Formula & Space group & System & Method & Remark & Result & observed \\
\hline
FeIr$_{2}$Al$_{4}$ & I4/mmm & - & MACE-MPA-0 (machine-learned potential) & - & volume per atom 15 Å^3/atom & - \\
columbite-type tin dioxide & - & (100)-plane biaxial strain: -1.5% & DFT-r2SCAN & - & calculated minimum direct band gap 2.151 eV & SnO2 (Pbcn): band gap 3.74 eV (film, optical transmission) \\
Pt$_{2}$PdMn$_{3}$ & P3m1 & - & DFT-HSE06 & not the ground state & calculated electronic band gap 0.0 eV & - \\
NbWSe$_{5}$ & P2$_{1}$/m & - & GFN1-xTB (tight binding) & - & mean density of states in a window of roughly ±0.4 eV centred on E$_{F}$ 0.445 states/eV per atom & - \\
Ba$_{2}$BiAsO$_{6}$ & Fm$\bar{3}$m & - & DFT (LDA) & doubtful & orientationally averaged effective hole mass (harmonic average) 0.763 m₀ & - \\
C$_{4}$H$_{9}$NO$_{4}$S & Pc & - & SevenNet-l3i5+D3(BJ) (machine-learned potential) & - & heat of formation -0.6 eV per atom & - \\
Ta$_{3}$Si$_{5}$Ge & C2 & - & PET-MAD-S 1.6 (machine-learned potential) & without LO-TO splitting & maximum zone-center phonon frequency (no LO-TO splitting) 391 cm-1 & - \\
ZrPd$_{5}$Ag$_{2}$ & I4/mmm & - & EAM (force field) & - & Hill-averaged shear modulus G$_{H}$ 30.83 GPa; VRH Young's modulus 85.79 GPa; elastic tensor component C$_{11}$ 150.7 GPa; elastic tensor component C$_{12}$ 122.9 GPa; elastic tensor component C$_{13}$ 121.6 GPa; elastic tensor component C$_{33}$ 150.9 GPa & - \\
sulfur trioxide & P2$_{1}$/c & - & rev-vdW-DF2 & - & volume per atom 13 Å^3/atom & volume 13.78 Å³/atom (diffraction) \\
YScIn$_{2}$N$_{4}$ & I$\bar{4}$m2 & at the lattice parameters of YScGa$_{2}$N$_{4}$ & LMBJ & - & calculated minimum direct band gap 3.040 eV & - \\
Hf$_{4}$Pt$_{2}$In$_{5}$ & P2/m & (001)-plane biaxial strain: -1.5% & DFT-r2SCAN & - & lattice parameter a 7.443 angstrom; length of lattice vector b 3.256 angstrom; unit cell dimension c 9.403 angstrom; density 12.26 g/cm^3; ⟨d$_{NN}$⟩ 2.802 angstrom; minimum first-shell distance around In 2.849 angstrom & - \\
In$_{2}$SnSTe$_{2}$ & P3m1 & - & optPBE-vdW & - & heat of formation -0.4 eV per atom & - \\